KNb$_3$S$_6$ (space group P$\bar{6}$m2) was studied in DFT-r2SCAN, where its volume equals 20.2 Å³/atom.

Within DFT-r2SCAN, Fe$_2$CoGa (space group F$\bar{4}$3m) is found to have a volume of 11.8 Å³/atom. In experiments on Fe2CoGa (Fm-3m), the volume is 11.99 Å³/atom (diffraction).

V$_6$CoPd (space group Pm$\bar{3}$) was studied in DFT-r2SCAN, where its volume equals 13.0 Å³/atom.

Hf$_2$TaRu$_5$B$_2$ (space group P4/mbm) was studied in DFT-r2SCAN, where its volume equals 13.7 Å³/atom.

PdTlAs (space group P4/nmm) was studied in DFT-r2SCAN, where its volume equals 23.5 Å³/atom.

M-type GdTaO4 (space group C2/c) was studied in DFT-HSE06, where its volume equals 12.6 Å³/atom. Experimentally, GdTaO4 (P2/c) has a volume of 12.61 Å³/atom (diffraction).

Within DFT-HSE06, YNb$_2$O$_5$N (space group P1) is found to have a volume of 12.2 Å³/atom.

Within DFT-r2SCAN, UWSi (space group Pnma) is found to have a volume of 17.5 Å³/atom.